Computed values

1. K2SF4Cl2 (I4/m): PBEsol ε(0) 13
2. ZnCuBa2 (R3m): HSE06 formation enthalpy -0.1 eV atom⁻¹
3. ZnK2RbCsSb2 (R3m), in the unit cell of CsRbK2ZnAs2: M05-2X calculated electronic band gap 3.4 eV
4. Ag4Nb (I4/m), biaxially strained by -3% in the (001) plane: PBEsol (remark: without LO-TO splitting) highest Γ-point phonon frequency 201 cm⁻¹
5. Y2BaO4 (Fd-3m), biaxially strained by +1.5% in the (110) plane: PBEsol lowest zone-centre optic mode frequency (negative when imaginary) 103.5 cm⁻¹, average lattice thermal conductivity at 300 K 7.622 W/m·K, κl,avg (300 K, no isotope scattering) 7.637 W/m·K; vs expt.: unstrained Y2BaO4 (Pnma): thermal conductivity 3.9 W/(m K) (polycrystal, 88% dense, 298 K, laser flash with Neumann-Kopp heat capacity)
6. ScAgTe2 (P-3m1): r2SCAN mean atomic volume 27 A^3/atom
7. Pd2ScY (Fm-3m): vdW-DF3-opt2 formation enthalpy -0.9 eV atom⁻¹
8. WO3 (P-421m), +1.5% biaxial strain in the (001) plane: HSE06 calculated Eg (direct) 3.036 eV; vs expt.: unstrained WO3 (P21/c): smallest direct gap 3.5 eV (direct optical gap, photoelectrochemical)
9. V3Ta2HfN6 (P-6m2): OFR2 mean atomic volume 10 A^3/atom
10. Au3O (P-31m): r²SCAN+SOC electronic density of states near the Fermi level (within about 0.2 eV) 0.252 states/eV per atom
11. Pb4SeS2Te (C2/m): PBEsol (remark: doubtful) directional harmonic mean hole mass ⟨1/mh*⟩⁻¹ 0.105 m₀
12. CuGdO2 (P63/mmc), biaxially strained by -1% in the (0001) plane: r2SCAN mean atomic volume 16 A^3/atom